compound  symmetry  case  functional  remark  result  experimental value
Rb4HCl2Br  P2/m, monoclinic  +1% [100] uniaxial strain  rev-vdW-DF2  -  lowest ω_opt(Γ) (< 0 if imaginary) 36.75 cm^-1  -
Zn5HgMg2Se8  P3m1, trigonal  -  SG4  -  hole effective mass mh* harmonically averaged over directions 0.301 m_0  -
Pb4PBiO  I4mm  -  hybrid DFT (HSE06)  -  electronic DOS in a window of about ±0.2 eV centered on the Fermi energy 0.119 states/eV per atom  -
LiSbS  P21/m  -  DFT (r2SCAN)  -  cell volume per atom 23.5 Å3/atom  -
Cd3MgO4  P-43m, cubic  -  DFT (LDA)  -  lowest ω_opt(Γ) (< 0 if imaginary) 79.56 cm^-1  -
VMgO3  Cmcm, orthorhombic  -2% [001] uniaxial strain  hybrid DFT (HSE06)  -  longest V–X distance (X = first-shell neighbor) 1.636 Å; average lateral strain 0.441 %  -
Ru2Rh3Al5  P4/mmm  -  MACE-MPA-0 (machine-learned potential)  -  elastic stiffness c44 121.0 GPa; ν_VRH 0.240; isotropic aggregate VP 6.853 km/s; vt (polycrystal) 4.008 km/s; Debye characteristic temperature from elastic data 555.1 K  -
rock-salt ZnO  -  -1% [001] uniaxial strain  DFT (r2SCAN)  -  strain energy 0.445 meV atom⁻¹; σ_uniaxial (tensile > 0) -1.481 GPa  -
In4Sr2BaO9  R32, rhombohedral  -  DFT-PBEsol  doubtful: the cell and its end members may not have kept one structure  Ba3In4O9–Sr3In4O9 mixing energy (R32 endmembers as reference) -4.879 meV atom⁻¹  -
CdLiPO4  I-4, tetragonal  -  DFT (r2SCAN)  -  electron effective mass 0.55 m_0  -
TiCu2Ge  P4/mmm  -  SevenNet-l3i5 (machine-learned potential)  -  heat of formation -0.19 eV atom⁻¹  -
chalcopyrite MgSiN2  -  -  hybrid DFT (HSE06)  -  calculated minimum direct energy gap 5.024 eV  MgSiN2 (Pna21): smallest direct gap 6.35 eV (film, optical transmittance)
CuIn  P6_3/mmc, hexagonal  -  HSE03  -  cell volume per atom 19.3 Å3/atom  -
NiO2  P6_3mc, hexagonal  (0001) biaxial strain, ε = +0.75%  r2SCAN+D3(BJ)  -  cell volume per atom 9.8 Å3/atom  -
Ga5N3Sb2  R3m, rhombohedral  -  PET-OMat-S (machine-learned potential)  -  lowest ω_opt(Γ) (< 0 if imaginary) -27.74 cm^-1  -
ZrS2  R-3m, rhombohedral  (0001) biaxial strain, ε = -2%  DFT (LDA)  -  calculated minimum direct energy gap 1.499 eV  -
AlInZnSe3Te  P1, triclinic  -  DFT-PBEsol  -  electron effective mass 0.13 m_0  -
Al3CoNb3Si2  P-62m, hexagonal  -  DFT (r2SCAN)  -  phonon-limited in-plane resistivity ρab at room temperature 62.35 uOhm cm; c-axis resistivity due to electron-phonon scattering at room temperature 36.83 uOhm cm; λ 0.300; mean free path of electrons at room temperature 5.279 nm  -
NbGa  Cmcm  -1.5% biaxial strain in the (010) plane, other dimensions held  SevenNet-0 (machine-learned potential)  without LO-TO splitting  ω_max(Γ) 292 cm^-1  -
MnCaC2O6  R-3, rhombohedral  -  hybrid DFT (HSE06)  -  magnetization M 0.50 μB/atom  -
AlGaRu2  P4/mmm, tetragonal  -  DFT-PBEsol  -  heat of formation -0.47 eV atom⁻¹  -
AlTaSi  Fdd2, orthorhombic  -  DFT (r2SCAN)  -  calculated energy gap 0.00 eV  -
Be4Se3O  P-43m, cubic  -  DFT (r2SCAN)  -  heat of formation -1.16 eV atom⁻¹  -
PtRhTi  P6_3/mmc, hexagonal  -  hybrid DFT (HSE06)  -  calculated energy gap 0.00 eV  -